Simulation summary

When intermetallic Ca4CdAg3 (Im-3m) is calculated with MS-B86bl, the calculated band gap is 0.00 eV. When intermetallic Ba2IrRh3Ga10 (Cm) is calculated with r2SCAN, the volume is 20.0 Å³/atom. We ran MS0 on Cl substituting for O (site 2 of 3) in KInGe2O6 (C2/c) (1 in 24) (remark: doubtful: it includes the strain energy of another functional's geometry) and found that its substitution energy is 3.29 eV. We ran PET-OMat-S (machine-learned potential) on intermetallic MgSc3Zn (Cmcm) and found that its lowest optical phonon at the zone centre (negative if imaginary) is 88.30 cm⁻¹. When Hg2Zn3Se4Te (Imm2) is calculated with PBEsol, the lowest optical phonon at the zone centre (negative if imaginary) is 16.04 cm⁻¹. When Na2Li2ZrSO3 (Cm) is calculated with r2SCAN (remark: doubtful), the hole mass (harmonic mean over directions) is 0.788 m_e. When In substituting for Ga in intermetallic Y5Ru2Ga (Fmmm) (substituted fraction x = 1/4) is calculated with PBEsol, the density of states within about 0.4 eV of the Fermi level is 0.779 states/eV per atom. We ran PBEsol on the intermetallic Pt2Cu (001) surface (Cmcm) (3.9 Å thick film) and found that its surface energy is 2.24 J/m2. When a two-dimensional structure of silver hafnium chloride Ag2HfCl6 (P-31m) (4L) is calculated with HSE06+D3, the calculated band gap is 4.06 eV. We ran PET-OMat-S (machine-learned potential) on plutonium (Pu) (Fddd) and found that its volume is 17.7 Å³/atom. Experiment gives Pu (P21/m) a volume of 20.04 Å³/atom (diffraction). We ran HSE06 on N substituting for Se in Ag3TeSe3Br (R3m) (substituted fraction x = 1/12) and found that its calculated widest gap near the Fermi level is 1.611 eV and its calculated gap between filled and empty levels is 0.000 eV. When D022 VPt3 (I4/mmm) is calculated with r2SCAN, the density of states within about 0.2 eV of the Fermi level is 0.751 states/eV per atom, the mean Fermi velocity is 3.989 10⁵ m/s, the spin polarisation near the Fermi level is 41.41 % and the largest spin moment on one atom is 1.212 μB. In the lab, VPt3 (phase not stated) shows an ordered moment of 1 μB (for V, 1.7 K, atomically ordered).